DFT results

Within MACE-MPA-0 (machine-learned potential), cobalt(II) telluride (P63/mmc) (under biaxial strain of +1.5% in the (0001) plane) (remark: without LO-TO splitting) is found to have a highest zone-center phonon frequency of 220 cm⁻¹. Within r2SCAN, KPb2S6Sc (Amm2) is found to have a volume of 31 Å³ per atom. PtSe4W (P2/m) (same cell size and shape as PtWS4) was studied in rev-vdW-DF2, where its density of states within about 0.2 eV of the Fermi level equals 0.612 states/eV per atom. Within PBE, CaCdF4 (P4/mmm) is found to have a mean electron effective mass of 0.51 electron masses. Within MACE-MPA-0 (machine-learned potential), Ge3LaRh (I4mm) (under biaxial strain of -1.5% in the (110) plane) is found to have an energy relative to the unstrained cell of 4.582 meV/atom and a mean in-plane stress, positive in tension of -2.442 GPa. Within PBE+D4+U, a 2D sheet of zinc(II) oxide (biaxial strain ε∥ = +1.5%) is found to have an energy relative to the unstrained cell of 8.732 meV/atom and a mean in-plane stress, positive in tension of 2.406 N/m. Within LDA, CuI (Fm-3m) is found to have a volume of 22 Å³ per atom. Measurements on CuI (F-43m) find a volume of 29.08 Å³/atom (diffraction). Within PBE+D3(BJ), selenium (C2/m) is found to have an energy relative to the P3221 structure of 98.47 meV/atom. Cr2O2Se (I41md) (at 4.5 GPa) was studied in PBEsol, where its net magnetic moment equals 0.8 μB per atom. ordered PdTe0.5Se1.5 (Pc) (under biaxial strain of -3% in the (001) plane) was studied in rev-vdW-DF2, where its strain normal to the (001) plane equals 6.216 %. Within GLLB-SC, SSe5 (P1) (-1% uniaxial deformation along [001]) (remark: doubtful) is found to have a hole mass (harmonic mean over directions) of 0.431 m_e. BaAg3Ga4 (P4/mmm) was studied in PET-OMat-S (machine-learned potential), where its formation energy equals -0.2 eV per atom. disilver trioxide (Fdd2) (uniaxial strain ∥ [001]: +2.4%, transverse dimensions constant) was studied in PBE, where its mean electron effective mass equals 1.05 electron masses. As4CMoW4 (P3m1) was studied in PET-OMat-S (machine-learned potential), where its volume equals 15 Å³ per atom. HfMn6Sn6 (P6/mmm) (-1.5% biaxial strain in the (0001) plane) was studied in WC, where its net magnetic moment equals 1.0 μB per atom. Within PBEsol, VSe (Fm-3m) (started as rocksalt) (remark: not the ground state) is found to have a net magnetic moment of 1.4 μB per atom. Within PBE, ordered Sn0.5Si0.5O2 (Cmmm) is found to have a computed band gap of 2.1 eV. ScInAlN3 (Imm2) was studied in PBE, where its formation energy equals -0.8 eV per atom. Ni3PtSi4 (Pm) (under biaxial strain of +1% in the (001) plane) was studied in PBEsol, where its lattice constant a equals 5.245 Å, its lattice constant b equals 3.462 Å, its lattice constant c equals 5.611 Å, its density equals 7.882 g/cm³, its mean distance to the nearest neighbour equals 2.305 Å and its shortest distance from Ni to its first shell of neighbours equals 2.246 Å. Within HSE06, Si2N2O (Cmc21) (at 10 GPa) is found to have a computed band gap of 7.1 eV. GeSb2Se4 (R3m) was studied in LDA (remark: doubtful: it includes the strain energy of another functional's geometry), where its formation energy equals -0.2 eV per atom. Ge2IrNi2PdSi2 (Pm) (under biaxial strain of +1.5% in the (001) plane) was studied in PBEsol, where its density of states within about 0.2 eV of the Fermi level equals 0.306 states/eV per atom, its energy relative to the unstrained cell equals 5.104 meV/atom and its mean in-plane stress, positive in tension equals 3.815 GPa. ordered Si0.5Ge0.5 (R-3m) (uniaxial strain ∥ [11-20]: +3%, transverse dimensions constant) was studied in PBEsol, where its mean distance to the nearest neighbour equals 2.408 Å, its shortest distance from Ge to its first shell of neighbours equals 2.419 Å and its longest distance from Ge to its first shell of neighbours equals 2.461 Å. Within rev-vdW-DF2, ordered HgSe0.2Te0.8 (I4/mmm) is found to have an elastic constant C33 of 77.49 GPa, an elastic constant C44 of 13.36 GPa, a Poisson's ratio (Hill average) of 0.329, a longitudinal speed of sound in a polycrystal of 2.829 km/s, a transverse speed of sound in a polycrystal of 1.427 km/s and an elastic Debye temperature of 156.4 K.